Task: estimate the GFN1-xTB (tight binding) result for ordered In0.5Al0.5P [R3m, No. 160] (+3% (11-20) biaxial strain).
Answer: energy relative to the unstrained cell 16.22 meV/atom and mean in-plane stress, positive in tension 3.574 GPa

Task: estimate the HSE06 result for Nb2RuNi [P4/mmm].
Answer: lowest optical phonon at the zone centre (negative if imaginary) 121.4 cm⁻¹

Q: What does HSE06 give for Ca2ZnWO6 [I4/m, No. 87] (remark: doubtful)?
A: The mean electron mass is 2.06 m_e.

Task: estimate the MACE-MPA-0 (machine-learned potential) result for AuAsTe4 [C2/m, No. 12].
Answer: volume 27.4 Å³/atom

Task: estimate the r2SCAN result for Ce4Mn4Si3Ge [I4mm].
Answer: bulk modulus 86 GPa

Task: estimate the AM05 result for LuAuSi [P63mc, No. 186].
Answer: density of states within about 0.2 eV of the Fermi level 0.240 states/eV per atom

Task: estimate the r2SCAN result for thortveitite (scandium pyrosilicate) [C2/m, No. 12] (+2.4% (001) biaxial strain).
Answer: static permittivity 10.5

Task: estimate the rVV10 result for V2TiWS8 [Pmm2, No. 25].
Answer: density of states within about 0.4 eV of the Fermi level 0.492 states/eV per atom, spin polarisation near the Fermi level 18.48 % and largest spin moment on one atom 0.772 μB

Q: What does DD-RSH-CAM give for Ba3GeS5 [P-43m]?
A: The calculated band gap is 4.26 eV.
Experimentally, Ba3GeS5 (orthorhombic, Pnma) has a band gap of 3.0 eV (single crystal).

Task: estimate the SevenNet-l3i5 (machine-learned potential) result for ScRhNiIn [Imm2, No. 44] (remark: doubtful).
Answer: volume 16.3 Å³/atom

Q: What does r2SCAN0 give for Cd6Te5Se [Cm]?
A: The volume is 33.7 Å³/atom.

Q: What does PBEsol give for IrPt3Rh4 [R-3m, No. 166] (at 3 GPa)?
A: The volume is 14.0 Å³/atom.

Task: estimate the PBEsol result for CaLuNi2As2 [P-3m1, No. 164].
Answer: lowest optical phonon at the zone centre (negative if imaginary) 75.23 cm⁻¹, resistivity from phonons at 300 K (in the basal plane) 13.98 μΩ cm, electron-phonon coupling constant λ 0.230 and electrons' mean free path at 300 K 9.710 nm

Task: estimate the SCAN+rVV10 result for In5P3As2 [C2].
Answer: energy of formation -0.31 eV/atom

Q: What does r2SCAN give for BaPbW2O8 [I-4m2, No. 119]?
A: The energy of formation is -2.43 eV/atom.

Task: estimate the r2SCAN result for Cs6Br5Cl [P-62m].
Answer: mean electronic relative permittivity 2.439, long-wavelength refractive index (mean over directions) 1.562 and birefringence (extraordinary less ordinary index) 0.023

Q: What does optB88-vdW give for Fe3Ge [Fm-3m] (-2.4% uniaxial strain along [111])?
A: The net moment is 1.27 μB/atom.
In experiments on unstrained Fe3Ge (Fm-3m), the saturation moment per atom is 1.323 μB (saturation magnetisation).

Q: What does HSE06 give for Ta4C [I41/amd, No. 141]?
A: The lowest optical phonon at the zone centre (negative if imaginary) is 42.30 cm⁻¹.

Task: estimate the r2SCAN result for HgZn2SeTe2 [Imm2, No. 44].
Answer: density 6.426 g/cm³, mean distance to the nearest neighbour 2.557 Å, lattice constant a 4.335 Å, lattice constant b 12.91 Å, lattice constant c 6.145 Å and mean distance from the Hg site to its 4 nearest neighbours 2.764 Å

Task: estimate the r2SCAN result for ordered Na0.5K0.5In0.5Ga0.5F3 [F-43m, No. 216] (sheared by +3% between the [001] and [110] axes).
Answer: calculated band gap 4.35 eV

Task: estimate the PET-MAD-S 1.6 (machine-learned potential) result for InGaAl4P6 [P3m1, No. 156].
Answer: energy of formation -0.62 eV/atom

Task: estimate the MACE-MPA-0 (machine-learned potential) result for ordered BaSn0.25Ge0.75O3 [P1, No. 1].
Answer: transverse speed of sound in a polycrystal 2.089 km/s and elastic Debye temperature 264.4 K

Task: estimate the r2SCAN result for ordered GaMo0.5W0.5O4F [P-4m2, No. 115] (under uniaxial strain of +1.6% in the [100] direction).
Answer: lowest optical phonon at the zone centre (negative if imaginary) -62.46 cm⁻¹

Task: estimate the optB88-vdW result for Ti4Ta4CrMo [P-1].
Answer: volume 16.7 Å³/atom